Calculated properties

As measured, SnO (Cmc21) has a volume of 19.88 Å³/atom (diffraction). rev-vdW-DF2 gives SnO [Cmc2$_1$] a cell volume per atom of 18.0 Å3/atom.